Simulation summary

crystal; symmetry; system; functional; remark; result; experiment
plutonium oxybromide (100) surface; P4/nmm; 8.1-Å-thick slab; HSEsol; -; largest atomic spin magnetic moment 4.325 μ_B; -
Al1 Mn1 V4 (110) surface; P4/mmm; 8.4-Å-thick slab; MS-B86bl; doubtful: it includes the strain energy of another functional's geometry; surface energy σ 2.41 J m-2; -
Al3 Pd4 Ti1; R-3m; -; r2SCAN; -; average volume per atom 14.6 Å^3/atom; -
Cs2RuF2I4; I4/mmm; -; SevenNet-0 (machine-learned potential); doubtful: it relaxed to a cell whose proportions differ from the given one's by over 8%; highest Gamma-point phonon wavenumber of the calculated cell 508.2 1/cm; -
ordered Ga0.25Al0.75N; Cc; substitutional zinc on the gallium site (Zn_Ga), 1 of 4 replaced; HSE06; -; "calculated widest DOS gap near the Fermi level EF 3.196 eV; calculated gap between the highest occupied and lowest unoccupied levels 0.000 eV; net μ_spin per cell 1 μ_B; largest atomic spin magnetic moment 0.360 μ_B"; Ga0.25Al0.75N (alloy, P63mc): band gap = 5.2 eV (film, doped, 295 K, photoluminescence)
Y4OsBr4; C2/c; Co substituting for Os, 1 in 4; PBEsol; -; substitutional energy 1.16 eV; -
Ta2VO6; P42/mnm; -; GAM; not the ground state; calculated gap between the highest occupied and lowest unoccupied levels 0.156 eV; -
Rh2AgSe4; I41/amd; Cl substituting for Se, 1 in 16; TM; doubtful: it includes the strain energy of another functional's geometry; substitutional energy -0.30 eV; -
Ga1 Li1 Se4 Zn2; I-42m; -; PBEsol; -; formation energy from the elements -0.77 eV/atom; -
HfPdSb; Pnma; -; LDA; -; density of states N(E) averaged over approximately EF ± 0.4 eV 0.441 states/eV per atom; -
aluminium niobate (110) surface; C2/c; 8.6-Å-thick slab; HSEsol; -; calculated band gap 3.83 eV; -
Hf3 N1 (11-20) surface; P6_322; 13.8-Å-thick slab; HSE06; -; density of states N(E) averaged over approximately EF ± 0.2 eV 0.538 states/eV per atom; -